Calculated properties

MAX-phase GaMo$_{2}$C by PBEsol+DMFT → computed electronic band gap 0.00 eV; vs measured: band gap 0 eV (a metal, no gap)
ScBaSiF [P4/nmm] by GLLB-SC → computed electronic band gap 1.52 eV
C$_{6}$N$_{6}$O$_{3}$ [P2$_{1}$], under an applied pressure of 4 GPa by HISS → computed electronic band gap 3.88 eV
Sn$_{3}$AuRh$_{4}$ [P4/mmm] by PBEsol+DMFT → computed electronic band gap 0.00 eV